First-principles data

| formula | space group | system | method | remark | result | observed |
|---|---|---|---|---|---|---|
| AuInSb | P3m1 | - | r2SCAN | - | density of states within about 0.2 eV of the Fermi level 0.467 states/eV per atom; mean Fermi velocity 10.72 10⁵ m/s; Drude plasma energy (mean over directions) 8.041 eV; Drude plasma energy (in the basal plane) 8.018 eV; Drude plasma energy (along c) 8.088 eV; resistivity times mean free path, ρλ (mean over directions) 8.937 10⁻¹⁶ Ω m² | - |
| Rh<sub>3</sub>P<sub>2</sub> | P-4m2 | - | r2SCAN+SOC | - | density of states within about 0.2 eV of the Fermi level 0.463 states/eV per atom | - |
| Ba<sub>2</sub>ZnSi | R3m | on the lattice of Ba2AuSi | HSE06 | - | density of states within about 0.2 eV of the Fermi level 0.599 states/eV per atom; mean Fermi velocity 2.691 10⁵ m/s | - |
| CdAg | P4/nmm | on the lattice of AuAg | rev-vdW-DF2 | - | density of states within about 0.2 eV of the Fermi level 0.264 states/eV per atom; mean Fermi velocity 12.09 10⁵ m/s | - |
| full-Heusler TiRu<sub>2</sub>Ge | - | - | PBEsol | - | density of states within about 0.2 eV of the Fermi level 0.045 states/eV per atom | - |
| HfNbMo2 | Pm | on the lattice of TiNbMo2 | HSE06 | - | density of states within about 0.2 eV of the Fermi level 0.769 states/eV per atom; mean Fermi velocity 5.113 10⁵ m/s | - |
| Hg<sub>5</sub>Se<sub>4</sub>Te | R-3m | - | r2SCAN | doubtful | density of states within about 0.2 eV of the Fermi level 0.393 states/eV per atom | - |
| Sr<sub>2</sub>Cr<sub>3</sub>As<sub>2</sub>O<sub>2</sub> | I-4m2 | -3% biaxial strain in the (001) plane, other dimensions held | PBEsol | - | density of states within about 0.2 eV of the Fermi level 0.570 states/eV per atom; spin polarisation near the Fermi level 49.61 %; largest spin moment on one atom 2.571 μB; energy relative to the unstrained cell 23.99 meV/atom; mean in-plane stress, positive in tension -8.490 GPa | unstrained Sr2Cr3As2O2 (I4/mmm): ordered moment 2.68 μB (for Cr, neutron powder diffraction) |
| BaRhSi2 | R-3m | - | SOGGA11 | - | density of states within about 0.2 eV of the Fermi level 0.659 states/eV per atom; mean Fermi velocity 3.980 10⁵ m/s; Drude plasma energy (mean over directions) 4.427 eV; Drude plasma energy (in the basal plane) 5.061 eV; Drude plasma energy (along c) 2.748 eV; resistivity times mean free path, ρλ (mean over directions) 13.74 10⁻¹⁶ Ω m² | - |
| Sc<sub>2</sub>AlIn | Fm-3m | - | BEEF-vdW | - | density of states within about 0.2 eV of the Fermi level 0.535 states/eV per atom; mean Fermi velocity 2.768 10⁵ m/s; shear modulus (Hill average) 26.04 GPa; Young's modulus (Hill average) 69.41 GPa; elastic constant C11 75.42 GPa; elastic constant C12 66.26 GPa | - |
| Sc<sub>2</sub>TeSe | P-6m2 | - | HSE06 | - | density of states within about 0.2 eV of the Fermi level 0.458 states/eV per atom; mean Fermi velocity 3.945 10⁵ m/s | - |
| RbKSe<sub>6</sub> | C2/m | - | HSE06 | - | density of states within about 0.2 eV of the Fermi level 0.782 states/eV per atom | - |
| ZrAsSe | Immm | - | r2SCAN+SOC | - | density of states within about 0.2 eV of the Fermi level 0.161 states/eV per atom | - |
| CaLi<sub>2</sub>Zn<sub>2</sub> | I4/mmm | on the lattice of CaCu2Zn2 | HSE06 | - | density of states within about 0.2 eV of the Fermi level 0.435 states/eV per atom | - |
| CaLi<sub>2</sub>In | Fm-3m | - | HISS+SOC | - | density of states within about 0.2 eV of the Fermi level 0.498 states/eV per atom; mean Fermi velocity 5.275 10⁵ m/s | - |
| CaInGe | C2/m | - | HSE06 | - | density of states within about 0.2 eV of the Fermi level 0.231 states/eV per atom | - |
| TiNiSi<sub>4</sub> | P4/mmm | +0.8% biaxial strain in the (100) plane | HSE06 | - | density of states within about 0.2 eV of the Fermi level 0.287 states/eV per atom | - |
| TaTiSi | Fmmm | on the lattice of HfTiSi | r2SCAN+SOC | - | density of states within about 0.2 eV of the Fermi level 0.693 states/eV per atom | - |
| VW<sub>3</sub> | P4/mmm | - | MS2 | - | density of states within about 0.2 eV of the Fermi level 0.379 states/eV per atom; mean Fermi velocity 7.331 10⁵ m/s | - |
| Sc<sub>3</sub>Ru<sub>2</sub>Ni | Cmmm | - | WC | - | density of states within about 0.2 eV of the Fermi level 0.473 states/eV per atom | - |
| SnGe | I212121 | - | optB88-vdW | - | density of states within about 0.2 eV of the Fermi level 0.078 states/eV per atom | - |
| Pt<sub>2</sub>Cu<sub>3</sub> | R-3m | +2.4% biaxial strain in the (0001) plane | LDA | - | density of states within about 0.2 eV of the Fermi level 0.388 states/eV per atom; energy relative to the unstrained cell 16.64 meV/atom; mean in-plane stress, positive in tension 8.265 GPa | - |
| TaPt8 | I4/mmm | +1.6% uniaxial strain along [100] | r2SCAN | - | density of states within about 0.2 eV of the Fermi level 0.820 states/eV per atom; energy relative to the unstrained cell 2.436 meV/atom; uniaxial stress, positive in tension 3.111 GPa | - |
| ZrSb2 | I4/mcm | - | HSE06 | - | density of states within about 0.2 eV of the Fermi level 0.152 states/eV per atom | - |
| NbWVC<sub>3</sub> | Cm | - | BEEF-vdW | - | density of states within about 0.2 eV of the Fermi level 0.637 states/eV per atom | - |
| Ca<sub>4</sub>Zn | I4/mmm | - | r2SCAN | - | density of states within about 0.2 eV of the Fermi level 0.985 states/eV per atom; shear modulus (Hill average) 15.14 GPa; Young's modulus (Hill average) 36.97 GPa; elastic constant C11 49.55 GPa; elastic constant C12 2.93 GPa; elastic constant C13 14.88 GPa | - |
| Zr<sub>4</sub>CN | Cmmm | - | TPSS | - | density of states within about 0.2 eV of the Fermi level 0.621 states/eV per atom | - |
| NaZr2BiTe2 | R-3m | - | LDA | - | density of states within about 0.2 eV of the Fermi level 0.423 states/eV per atom | - |
| Mn<sub>3</sub>Ir | Pm-3n | - | r2SCAN+SOC | not the ground state | density of states within about 0.2 eV of the Fermi level 1.107 states/eV per atom; largest spin moment on one atom 3.809 μB; largest orbital moment on one atom, in size 0.055 μB | Mn3Ir (L12 (AuCu3 type), Pm-3m): ordered moment 2.6 μB (for Mn) |
| AuGeSiP3 | Cm | - | r2SCAN | - | density of states within about 0.2 eV of the Fermi level 0.094 states/eV per atom | - |
| Ni3Cu2Ge | Cmmm | - | HSE06 | - | density of states within about 0.2 eV of the Fermi level 0.263 states/eV per atom; shear modulus (Hill average) 67.95 GPa; Young's modulus (Hill average) 180.0 GPa; Poisson's ratio (Hill average) 0.325; longitudinal speed of sound in a polycrystal 5.349 km/s; transverse speed of sound in a polycrystal 2.726 km/s | - |
| ZrZn<sub>3</sub> | P6<sub>3</sub>/mmc | - | vdW-DF-cx | - | density of states within about 0.2 eV of the Fermi level 0.414 states/eV per atom | - |